Computed values

Ca2ZrSnN4 [P2/m] (at 6 gigapascals) was studied in MACE-MPA-0 (machine-learned potential) (remark: without LO-TO splitting), where its highest Γ-point phonon frequency equals 589 1/cm.

TiNb2Al9 [Fmmm] (at 10 gigapascals) was studied in LDA (VWN), where its density of states within about 0.4 eV of the Fermi energy equals 0.274 states/eV per atom.

BaSrAuZn [R3m] was studied in SevenNet-l3i5 (machine-learned potential), where its min. optical phonon freq. at Γ (imag. as negative) equals 42.29 1/cm.

Within GGA-PBEsol, LaGeNO2 [Imma] is found to have a Debye characteristic temperature from elastic data of 531.4 K.

Within r²SCAN, L21 TaFe2Ga is found to have a calculated density of 11.95 g/cm^3, an average nearest-neighbor distance of 2.538 Å, a unit-cell parameter a of 5.862 Å and an average distance from the Ta site to its 8 nearest neighbors of 2.538 Å.

When unstrained PuCl3 (P63/m) is measured, the volume is 24.99 Å³/atom (diffraction). PuCl3 [P63/m] (ε_biax = +4.5% in the (0001) plane) was studied in SOGGA, where its V/N equals 24.5 A^3/atom.

Ga2Se2Te [I41md] (-0.5% [001] uniaxial strain) was studied in B3PW91, where its theoretical lowest direct bandgap equals 2.972 eV.

Within EAM (force field), Pt4AgTiCu4 [Pmmm] (remark: doubtful: it relaxed to a cell whose proportions differ from the given one's by over 8%) is found to have a min. optical phonon freq. at Γ (imag. as negative) of 34.92 1/cm.

Within HSE06+D3, ZrS2 [P63mc] ((0001) plane strained biaxially by -4.5%, remaining dimensions unchanged) is found to have a theoretical lowest direct bandgap of 2.309 eV, an elastic strain energy of 53.95 meV per atom and an average in-plane stress (σxx + σyy)/2 (tensile > 0) of -8.829 GPa.

Within DFT-LDA, HfPb2 [P4/nmm] (using the HfSb2 cell parameters) is found to have a density of states within about 0.2 eV of the Fermi energy of 0.650 states/eV per atom.

Ga3AlPAs3 [Pmm2] was studied in r2SCAN+SOC (remark: doubtful: it includes the strain energy of another functional's geometry), where its E_form equals -0.52 eV atom⁻¹.

CsLaTe2 [R-3m] was studied in GGA-PBEsol, where its E_form equals -1.46 eV atom⁻¹.

CaZn2Cu4 [I4/mmm] was studied in r²SCAN, where its density of states within about 0.2 eV of the Fermi energy equals 0.336 states/eV per atom.

TiNi4Pt [F-43m] was studied in GGA-PBEsol (remark: without LO-TO splitting), where its highest Γ-point phonon frequency equals 433 1/cm.

LuSi [Cmcm] (on the lattice of HfSi) was studied in MS-B86bl, where its density of states within about 0.2 eV of the Fermi energy equals 0.558 states/eV per atom.

Within GGA-PBEsol, TaNbMo2 [F-43m] (remark: without LO-TO splitting) is found to have a highest Γ-point phonon frequency of 247 1/cm.

Be5Pt [F-43m] (ε_biax = -1.2% in the (001) plane) was studied in AM05, where its elastic strain energy equals 3.714 meV per atom and its average in-plane stress (σxx + σyy)/2 (tensile > 0) equals -5.752 GPa.

CsNaHgTe2 [I-4m2] was studied in mBJ, where its theoretical lowest direct bandgap equals 1.109 eV.

Within r²SCAN, ScRhAu2 [I4/mmm] is found to have a product of resistivity and electron mean free path in the ab plane of 30.90 10⁻¹⁶ Ω m² and a ρλ figure of merit for c-axis transport of 14.98 10⁻¹⁶ Ω m².

GeSi5C6 [Pmm2] (using the SnSi5C6 cell parameters) was studied in r2SCAN+rVV10, where its theoretical lowest direct bandgap equals 1.681 eV.

Within MACE-MPA-0 (machine-learned potential), Ti2Ir [I4/mmm] is found to have an incompressibility of 219 GPa.

MgZn2PBr3 [Pm] was studied in GGA-PBEsol, where its low-frequency dielectric constant equals 8.1.

Zr6AlSn [P4/mmm] was studied in optB88-vdW, where its E_form equals -0.34 eV atom⁻¹.

Hf3CP2 [Immm] was studied in r²SCAN, where its V/N equals 16.1 A^3/atom.